According to PET-OMAD-S (machine-learned potential), a sheet of TiSnSe4 (-0.75% biaxial strain in its plane) has a ΔE vs. the undeformed cell of 0.982 meV/atom and a mean in-plane 2D stress (positive = tensile) of -0.544 N/m.

According to PBEsol, Ge15Si in Pm (-1.5% uniaxial strain along [010]) has a distance from Si to its farthest first-shell neighbor of 2.430 angstrom and a mean transverse strain ε$_{trans}$ of 0.326 %.

According to PBE, anti-Ruddlesden-Popper Ca4Sb2O in I4/mmm has a lowest zone-center optical phonon frequency (negative if imaginary) of 56.07 cm⁻¹.

According to PBE, RuNiGeSi in P2$_1$/m, No. 11 (biaxially strained by +4.5% in the (010) plane) has a distance from Ge to its farthest first-shell neighbor of 2.967 angstrom and a lattice strain Δd/d$_0$ of the (010) planes of -4.162 %.

At the PBEsol level, iron diboride in Pnma, No. 62 (remark: without LO-TO splitting) shows a highest Γ-point phonon frequency of 945 cm⁻¹.

At the optB88-vdW level, kesterite MgCu$_2$SnS$_4$ ([001] axis strained uniaxially by +1.5%) shows a calculated bandgap energy of 0.39 eV. When MgCu2SnS4 (I-4) is measured, the band gap is 1.55 eV (film, optical absorption).

According to PET-OMat-S+D3(BJ) (machine-learned potential), jadeite (NaAlSi$_2$O$_6$) in C2/c, No. 15 (biaxially strained by -1.5% in the (001) plane) has a ΔE vs. the undeformed cell of 3.886 meV/atom and a direction-averaged in-plane stress σ$_{ip}$ (positive for tension) of -4.243 GPa.

At the PBEsol level, ordered Si$_{0.5}$Ge$_{0.5}$ in P3m1, No. 156 shows a mean atomic volume of 21.4 Å³/atom.

At the PBEsol level, PtRu$_3$GeSi$_3$ in Pm, No. 6 shows a D$_{calc}$ of 9.773 g/cm3, an average nearest-neighbor distance of 2.431 angstrom, a cell length a of 5.732 angstrom, a cell length b of 3.042 angstrom, a c of 6.385 angstrom and a β (conventional cell) of 90.72 degrees.

According to PET-MAD-S 1.6 (machine-learned potential), a two-dimensional (2D) nanosheet of BiSbS$_3$ has an enthalpy of formation of -0.33 eV per atom.

At the PBE level, lithium orthothiophosphate in I-42m, No. 121 (+1.5% equibiaxial strain in (110), other strain components zero) (remark: doubtful) shows an electron effective mass of 1.15 m₀.

At the PBE level, Ba2ZnBiSb in Ima2 (+1.2% biaxial strain in the (100) plane) shows a calculated minimum direct band gap of 0.466 eV.

At the r2SCAN level, Hf$_2$TiVO$_8$ in Cm, No. 8 (-2.25% strain along [001], no Poisson relaxation) shows an average nearest-neighbor distance of 1.880 angstrom, a shortest center-to-vertex distance in the O coordination polyhedron of 1.665 angstrom and a distance from O to its farthest first-shell neighbor of 2.508 angstrom.

According to B3LYP, MgBi$_2$TiO$_6$ in R-3, No. 148 (biaxially strained by +1.5% in the (0001) plane) has a calculated bandgap energy of 4.17 eV.

According to PBE+D3, In2GaP3 in Cm (Cm order) has a hole effective mass (harmonic mean over directions) of 0.181 m₀.

At the PBE level, Co$_2$Ag$_2$Al$_3$ in Cm, No. 8 ([001] axis strained uniaxially by -1%) shows a distance from Ag to its farthest first-shell neighbor of 3.373 angstrom and a mean transverse strain ε$_{trans}$ of 0.301 %.

According to PBE, Ti in Im-3m (remark: doubtful) has a mean atomic volume of 17.4 Å³/atom. In the lab, it shows a volume of 17.68 Å³/atom (298 K, diffraction).

According to LDA, ZrSSe in P3m1, No. 156 has an enthalpy of formation of -1.52 eV per atom.

According to PBE+D3, tin(IV) sulfide in P4$_2$/mnm, No. 136 has a calculated bandgap energy of 0.00 eV. Measurements on SnS2 (hexagonal, P-3m1) find a band gap of 2.3 eV.

According to PET-OMat-S (machine-learned potential), In$_4$Al$_3$P$_3$As$_4$ in R3m, No. 160 has an incompressibility of 60 GPa.

According to PBE, tetragonal hafnium dioxide (-3% equibiaxial strain in (001), other strain components zero) has a ΔE vs. the undeformed cell of 41.23 meV/atom and a direction-averaged in-plane stress σ$_{ip}$ (positive for tension) of -20.44 GPa.

According to PBEsol, Co$_5$Cu$_3$ in Fmm2, No. 42 has an enthalpy of formation of 0.15 eV per atom.

According to PBEsol, lithium chloride in P6$_3$mc, No. 186 (biaxially strained by -0.8% in the (0001) plane) has a lowest zone-center optical phonon frequency (negative if imaginary) of 70.90 cm⁻¹ and a mean electronic dielectric constant ε$_∞$ of 2.547. In the lab, unstrained LiCl (rocksalt, Fm-3m) shows an electronic permittivity of 2.7 (long-wavelength electronic).

According to GFN1-xTB (tight binding), VN in P63/mmc (-0.5% biaxial strain in the (0001) plane) has a lowest zone-center optical phonon frequency (negative if imaginary) of 195.5 cm⁻¹.

At the MACE-MPA-0 (machine-learned potential) level, Hf4W2BN in P-3m1 shows a mean atomic volume of 16.0 Å³/atom.

At the PBEsol level, HfZrO4 in P21 shows a mean atomic volume of 11.1 Å³/atom.

At the PBE+D3(BJ) level, GaVS$_2$Se$_2$ in P-4m2, No. 115 shows an electronic density of states near the Fermi level (within about 0.2 eV) of 0.484 states/eV per atom, a spin polarization around the Fermi energy of 59.94 % and a largest local spin magnetic moment μ$_{spin}$ of 1.053 Bohr magnetons.

At the PBE level, CuGaSSe in P3m1 (+0.5% biaxial strain in the (11-20) plane) shows a calculated bandgap energy of 0.00 eV. Measurements on unstrained CuGaSSe (I-42d) find a band gap of 2.08 eV (experimental value quoted from Samanta).

According to PBE+D3(BJ), WMo2ReSe8 in #187 has a mean atomic volume of 19.5 Å³/atom.

At the r2SCAN level, cubic cadmium orthostannate shows a Voigt–Reuss–Hill shear modulus of 41.05 GPa, a VRH Young's modulus of 112.7 GPa, an energy relative to the Pbam phase of 131.7 meV/atom, a polycrystalline Poisson's ratio ν (Hill average) of 0.373 and a longitudinal sound speed in the polycrystalline material of 5.417 km s⁻¹.

According to PBE+D3(BJ), Ti$_2$VSnSe$_8$ in P-3m1, No. 164 (biaxially strained by -2.4% in the (0001) plane) has a mean atomic volume of 20.8 Å³/atom.

At the PET-MAD-S 1.6 (machine-learned potential) level, InAuCu in Imma, No. 74 shows a lowest zone-center optical phonon frequency (negative if imaginary) of -42.01 cm⁻¹.